Crystal	Symmetry	System	Theory	Remark	Result	experiment
Cs$_{5}$CuSbAs	R3m	-	DFT (PBEsol)	doubtful	ε$_{∞}$ (isotropic average) 7.663; directionally averaged long-wavelength refractive index 2.768	-
SrNiCu2	R3m	-	vdW-DF-cx	-	E$_{f}$ -0.01 eV atom⁻¹	-
CuBiTe	Pmn2$_{1}$	-	SevenNet-0 (machine-learned potential)	doubtful: it relaxed to a cell whose proportions differ from the given one's by over 8%	E$_{f}$ 0.00 eV atom⁻¹	-
Nb$_{3}$Zn	Pm$\bar{3}$n	-	DFT (PBEsol)	-	density of states within about 0.2 eV of the Fermi energy 1.387 states/eV per atom	-
LuY4	I4/m	-	r2SCAN+SOC	-	volume 32.3 Å³ per atom	-
Sn3Ge3S2Te4	Cm	-	PET-OMat-S (machine-learned potential)	-	volume 28.6 Å³ per atom	-
Li$_{5}$PO	P4/mmm	-	PBEsol+D3(BJ)	doubtful	ε$_{∞}$ (isotropic average) 5.396; directionally averaged long-wavelength refractive index 2.323	-
PdGeF$_{6}$	R$\bar{3}$m	-	RPA@r2SCAN	doubtful: it includes the strain energy of another functional's geometry	E$_{f}$ -1.38 eV atom⁻¹	-
Nb$_{3}$Hg	Pm$\bar{3}$n	-	DFT (PBEsol)	-	crystallographic density D$_{x}$ 11.12 g/cc; mean nearest-neighbour distance 2.693 Å; a-axis length 5.231 Å; ⟨d$_{NN}$⟩ (Nb site, 14-fold coordination) 3.039 Å	-
SrCa$_{2}$Se$_{3}$	P$\bar{3}$m1	-	DFT-LDA	-	effective mass of electrons 0.35 m₀	-
VWSb$_{4}$	Cm	-	AM05	-	density of states within about 0.2 eV of the Fermi energy 0.566 states/eV per atom	-
Ca$_{3}$MgAg$_{2}$	P4/mmm	-	PET-MAD-S 1.6 (machine-learned potential)	-	incompressibility 35 GPa	-
CsNaSeF6	P312	-1% biaxial strain in the (0001) plane	r2SCAN meta-GGA	-	lowest ω$_{opt}$(Γ) (< 0 if imaginary) 42.95 1/cm; ε$_{∞}$ (isotropic average) 2.091; directionally averaged long-wavelength refractive index 1.446; Δn (n$_{e}$ − n$_{o}$) -0.002	-
Mo2TiWS8	P-6m2, No. 187	-	rVV10	-	volume 18.8 Å³ per atom	-
Na$_{3}$H$_{2}$F	I4/mmm	-	r2SCAN meta-GGA	-	crystallographic density D$_{x}$ 1.905 g/cc; mean nearest-neighbour distance 2.333 Å; a-axis length 3.330 Å; c lattice constant 14.14 Å; ⟨d$_{NN}$⟩ (Na site, 6-fold coordination) 2.356 Å	-
MgAg$_{2}$Te$_{2}$	P$\bar{3}$m1	-	DFT (PBEsol)	doubtful	ε$_{∞}$ (isotropic average) 13.35; directionally averaged long-wavelength refractive index 3.653	-
ZrIn$_{2}$Ga	I4/mmm	-	r2SCAN meta-GGA	without LO-TO splitting	maximum zone-center phonon frequency (no LO-TO splitting) 191 1/cm	-
PbCd$_{2}$SeTe$_{2}$	Cm	+1.5% uniaxial strain along [010], other dimensions held	DFT (PBEsol)	-	theoretical energy band gap 1.17 eV	-
AgCNS	Pnnm	-0.75% biaxial strain in the (001) plane	r2SCAN meta-GGA	-	volume 20.2 Å³ per atom	unstrained AgCNS (Pnnm): volume = 20.16 Å³/atom (diffraction)
VIrCo	P63/mmc	-1.5% biaxial strain in the (0001) plane	SG4	-	volume 11.9 Å³ per atom	-
In3PSb2	P3m1	-	DFT-LDA	-	volume 30.7 Å³ per atom	-
Na$_{2}$SiSeO$_{6}$	R3	-	HSE06 hybrid DFT	-	theoretical energy band gap 5.11 eV	-
ZrRu$_{2}$Si$_{2}$	I4/mmm	-	r2SCAN meta-GGA	-	density of states within about 0.2 eV of the Fermi energy 0.342 states/eV per atom; unscreened plasma energy averaged over polarisation directions 5.146 eV; unscreened plasma energy in the basal plane 4.519 eV; unscreened plasma frequency along c 6.212 eV; orientationally averaged ρλ figure of merit 13.34 10⁻¹⁶ Ω m²; basal-plane ρλ 16.14 10⁻¹⁶ Ω m²	-
TaSi$_{5}$C$_{6}$	P3m1	-	GFN1-xTB (tight binding)	doubtful: the cell is unstable against strain in DFT	incompressibility 188 GPa	-